Simulation summary

Compound  Symmetry  System  Functional  Result  measured
SnPbSi  No. 164  -  hybrid DFT (HSE06)  C33 94.51 GPa; C44 22.59 GPa; Poisson's ratio (Hill) 0.283; polycrystalline P-wave velocity 3.460 km s⁻¹; transverse wave speed cT in a polycrystalline solid 1.904 km s⁻¹; θD from elastic constants 200.1 K  -
LaGa6Zn  P4/mmm  -  DFT (PBEsol)  C33 150.8 GPa; C44 55.70 GPa; Poisson's ratio (Hill) 0.305  -
CaRh₃InGe  No. 187  -  DFT (PBEsol)  C33 264.3 GPa; C44 69.12 GPa; Drude ħω_p (rms average over x, y and z) 5.177 eV; intraband plasma frequency ωp (E ∥ ab) 2.734 eV; c-axis Drude plasma frequency 8.089 eV; orientation-averaged ρλ product 12.09 10⁻¹⁶ Ω m²  -
AlRuAs  No. 129  -  HSEsol  C33 352.4 GPa; C44 59.84 GPa; Poisson's ratio (Hill) 0.279; polycrystalline P-wave velocity 6.141 km s⁻¹; transverse wave speed cT in a polycrystalline solid 3.400 km s⁻¹; θD from elastic constants 453.6 K  -
Ca2AuO2Br  R-3m  -  vdW-DF3-opt2  C33 113.4 GPa; C44 15.72 GPa; Poisson's ratio (Hill) 0.341; polycrystalline P-wave velocity 4.101 km s⁻¹; transverse wave speed cT in a polycrystalline solid 2.016 km s⁻¹; θD from elastic constants 250.0 K  -
RbInO₂  No. 166  -  DFT (PBEsol)  C33 169.7 GPa; C44 39.19 GPa; Poisson's ratio (Hill) 0.282; polycrystalline P-wave velocity 5.045 km s⁻¹; transverse wave speed cT in a polycrystalline solid 2.780 km s⁻¹; θD from elastic constants 370.7 K  -
tetragonal HfO₂  -  under 7.5 GPa  DFT (r2SCAN)  C33 401.3 GPa; C44 45.95 GPa; Poisson's ratio (Hill) 0.325; polycrystalline P-wave velocity 5.824 km s⁻¹; transverse wave speed cT in a polycrystalline solid 2.964 km s⁻¹; θD from elastic constants 450.7 K  HfO2 (P21/c) at ambient pressure: Debye temperature 484 K (polycrystal, from elastic constants, from sonic-resonance elastic moduli); HfO2 (phase not stated) at ambient pressure: Poisson's ratio 0.25 (bulk value)
MgYGaGe₂  No. 156  -  DFT (PBEsol)  C33 110.2 GPa; C44 46.36 GPa; Drude ħω_p (rms average over x, y and z) 2.349 eV; intraband plasma frequency ωp (E ∥ ab) 2.384 eV; orientation-averaged ρλ product 49.17 10⁻¹⁶ Ω m²; ρλ perpendicular to the c-axis 47.66 10⁻¹⁶ Ω m²  -
PbGe₆Si  No. 156  -  DFT (PBEsol)  C33 117.6 GPa; C44 28.66 GPa; Poisson's ratio (Hill) 0.278; polycrystalline P-wave velocity 4.225 km s⁻¹; transverse wave speed cT in a polycrystalline solid 2.345 km s⁻¹; θD from elastic constants 268.2 K  -
Sb2S2Se  R-3m  -  rev-vdW-DF2  C33 43.87 GPa; C44 29.04 GPa; Poisson's ratio (Hill) 0.238  -
Sc₂HfAu₂  No. 164  -  DFT (PBEsol)  C33 128.8 GPa; C44 30.93 GPa; Drude ħω_p (rms average over x, y and z) 2.840 eV; intraband plasma frequency ωp (E ∥ ab) 3.119 eV; c-axis Drude plasma frequency 2.177 eV; orientation-averaged ρλ product 18.27 10⁻¹⁶ Ω m²  -
TiPt₂O₆  No. 162  -  DFT (PBEsol)  C33 223.2 GPa; C44 151.6 GPa; Poisson's ratio (Hill) 0.296; polycrystalline P-wave velocity 6.308 km s⁻¹; transverse wave speed cT in a polycrystalline solid 3.394 km s⁻¹; θD from elastic constants 515.8 K  -
YPd₂Al₃  No. 191  -  DFT (PBEsol)  C33 257.7 GPa; C44 71.79 GPa; Poisson's ratio (Hill) 0.262; polycrystalline P-wave velocity 5.939 km s⁻¹; transverse wave speed cT in a polycrystalline solid 3.374 km s⁻¹; θD from elastic constants 432.7 K  -
ZrTi₂CuGa₂  No. 139  -  DFT (PBEsol)  C33 185.4 GPa; C44 91.94 GPa; Poisson's ratio (Hill) 0.301; polycrystalline P-wave velocity 5.465 km s⁻¹; transverse wave speed cT in a polycrystalline solid 2.916 km s⁻¹; θD from elastic constants 388.0 K  -
BeS  No. 136  -  DFT (PBEsol)  C33 193.9 GPa; C44 53.71 GPa; Poisson's ratio (Hill) 0.282; polycrystalline P-wave velocity 8.069 km s⁻¹; transverse wave speed cT in a polycrystalline solid 4.445 km s⁻¹; θD from elastic constants 600.0 K  -
Li₂HfBr₆  No. 148  -  DFT (PBEsol)  C33 7.67 GPa; C44 1.91 GPa; ω_max(Γ) of the simulation cell 282.4 cm-1; Poisson's ratio (Hill) 0.240  -